Computed values

MACE-MPA-0 (machine-learned potential) predicts that LuYNi<sub>2</sub>In [Amm2, #38] has a polycrystalline shear modulus in the Voigt-Reuss-Hill approximation of 36.63 GPa and an aggregate Young's modulus Y (VRH) of 95.52 GPa.

PBE+D3(BJ) gives a (100) slab of AgCuIn<sub>4</sub> [I422, #97] (6.9 Å film) a WF of 3.97 eV.

PBE predicts that an oxygen atom occupying a nitrogen lattice site (O<sub>N</sub>) (site 5 of 6) in Mo<sub>7</sub>CrN<sub>8</sub> [Cm, #8] (1 in 16) has an a-axis length of 9.936 Å, a length of lattice vector b of 5.708 Å, a c lattice constant of 5.622 Å, a ⟨d⟩ from the doped site to its 6 NNs of 2.273 Å and a volumetric strain based on volume per atom of 0.500 %.

r2SCAN gives Mg3Cd2Zn3S8 [Cmm2] an a-axis length of 7.923 Å, a length of lattice vector b of 7.924 Å, a c lattice constant of 11.24 Å, a crystallographic density D<sub>x</sub> of 3.531 g/cm3, a mean NN distance of 2.402 Å and a mean interatomic distance between zinc and its 4 nearest neighbouring atoms of 2.356 Å.

r2SCAN gives a neutral molybdenum vacancy (V<sub>Mo</sub>) (6-fold site) in Hf<sub>2</sub>Mo<sub>2</sub>C<sub>3</sub> [R3m, #160] (28-atom cell) an average displacement of first-nearest-neighbor atoms away from the defect site of 0.059 Å and a maximum host-atom displacement Δr<sub>max</sub> of 0.092 Å.

PET-OMAD-S+D3(BJ) (machine-learned potential) predicts that the (11-20) surface of rhombohedral Al4C3 [R-3m] (6.7 Å film) has an E<sub>surf</sub> of 2.40 J m-2.

r²SCAN+D3(BJ) predicts that a sheet of monoclinic InSe [C2/m] (2 layers) has a cleavage energy of 0.41 J m-2.

r²SCAN+D3(BJ) predicts that a (010) slab of YIn<sub>2</sub>GaN<sub>4</sub> [Cm, #8] (5.4 Å film) has an E<sub>vac</sub> − E<sub>CBM</sub> of 3.76 eV.

HSE06@PBE predicts that a sheet of BiSbTe3 [R3m] (2 layers) (remark: doubtful) has an E<sub>vac</sub> − E<sub>CBM</sub> of 4.20 eV.

PBE gives a (010) slab of ordered Sb<sub>2</sub>Se<sub>1.5</sub>Te<sub>1.5</sub> [C2/m, #12] (6.2 Å film) a mean NN distance of 2.750 Å, a distance between the top and bottom atomic planes of the slab of 4.373 Å and a minimum interatomic distance of 2.584 Å.

Experiment gives MgCuAs (P4/nmm) a volume of 16.31 Å³/atom (diffraction). PBEsol predicts that MgCuAs [P4/nmm, #129] has a volume of 16.3 Å³/atom.

r2SCAN gives a neutral phosphorus vacancy (V<sub>P</sub>) in LiFeP [P4/nmm, #129] (24-atom cell) (remark: doubtful) a N(E) within ~0.4 eV of E<sub>F</sub> of 0.387 states/eV per atom, a DOS spin polarization near E<sub>F</sub> of 0.88 %, a total spin moment per cell of 4.389 μB and a largest local magnetic moment (spin contribution) of 2.357 μB.